Calculated properties

1. SrHfO3 (space group R3m), on the lattice of SrTiO3: PBEsol (remark: without LO-TO splitting) highest Γ-point phonon frequency 821 cm-1
2. Nb2O5 (space group #11): MACE-MPA-0+D3(BJ) (machine-learned potential) average volume per atom 13.4 A^3/atom [measured: Nb2O5 (C2/c): volume = 11.91 Å³/atom (diffraction)]
3. GaS (space group #166), -2.4% (0001) biaxial strain: LDA calculated minimum direct energy gap 2.131 eV [measured: GaS (3-layer polytype, R-3m): band gap = 2.55 eV (film, room-temperature photoluminescence)]
4. B2NP (space group #187): MACE-MPA-0+D3(BJ) (machine-learned potential) E_form 0.06 eV atom⁻¹
5. GaGe2SbTe5 (space group #156), lattice fixed to that of ScGe2SbTe5: LDA calculated energy gap 0.00 eV
6. zinc-blende GaP (space group F-43m): SCAN calculated minimum direct energy gap 2.200 eV [measured: smallest direct gap = 2.9 eV (0 K)]
7. β-CuPd: WC mean carrier speed at the Fermi energy 3.736 10⁵ m/s, direction-averaged Drude plasma frequency 5.966 eV, mean ρ0 × λ over crystal directions 8.609 10⁻¹⁶ Ω m²
8. InFeO3 (space group #155): PBEsol (remark: not the ground state) largest single-site spin moment (m_max) 3.782 Bohr magnetons
9. MgCd2Zn2O5 (space group R3m): MACE-MPA-0 (machine-learned potential) K0 104 GPa
10. MoSeTe (space group R3m): GW (G0W0 from PBE) calculated energy gap 0.80 eV
11. Ti2WNbO8 (space group #71), uniaxial [100] strain of +4.5%: PBEsol calculated energy gap 0.00 eV
12. AlGa2N3 (space group #156), +1.5% equibiaxial strain in (0001), other strain components zero: SevenNet-l3i5+D3(BJ) (machine-learned potential) E_strain 7.203 meV per atom, mean in-plane normal stress in the tension-positive convention 6.666 GPa
13. CrZn2Ge2 (space group #44): WC net magnetization 0.39 μB/atom
14. ZnSnO2 (space group #8): PBE+D3 calculated energy gap 1.20 eV
15. IrP3 (space group #204), lattice fixed to that of IrAs3: r2SCAN mean distance to the closest neighbouring atom 2.406 angstrom, P-site bond length averaged over the 4 nearest neighbours 2.464 angstrom
16. SrF2 (space group Pnma), +1.2% shear strain between [001] and [010]: PBE static relative permittivity 11.3 [measured: unstrained SrF2 (Fm-3m): static permittivity = 6.5 (300 K, at 500 Hz-100 GHz)]
17. TiNb3Co4 (space group P4/mmm), +1% biaxial strain in the (001) plane: LDA net magnetization 0.11 μB/atom
18. ordered Sc0.75Al0.25N (space group #123): PBEsol (remark: without LO-TO splitting) highest Γ-point phonon frequency 743 cm-1
19. ordered Ge0.5Sn0.5PbC (space group #156): SCAN (remark: doubtful: it includes the strain energy of another functional's geometry) E_form 1.10 eV atom⁻¹
20. Ru2CoCu (space group Pmm2): LDA calculated energy gap 0.00 eV
21. Al4Cu2NiPt (space group #47), +2% (001) biaxial strain: r2SCAN D(E) averaged from about 0.2 eV below to about 0.2 eV above EF 0.224 states/eV per atom, E_strain 4.349 meV per atom, mean in-plane normal stress in the tension-positive convention 2.889 GPa
22. SnBaO2 (space group #99), lattice fixed to that of PbSnO2: rVV10 wavenumber of the lowest-lying optical phonon at the Brillouin zone centre (negative if imaginary) 119.5 cm-1
23. IrMo2 (space group #225), lattice fixed to that of Mo2Co: PBEsol calculated energy gap 0.00 eV
24. MnFeB8 (space group C2/m): PET-OMat-S (machine-learned potential) G_VRH 217.1 GPa, polycrystalline Young's modulus (Hill) 511.7 GPa, Poisson's ratio (Voigt–Reuss–Hill average) 0.178, longitudinal wave velocity of the polycrystalline aggregate 11.12 km s⁻¹, aggregate shear-wave velocity VS 6.957 km s⁻¹, Debye temperature from elastic wave velocities 1176 K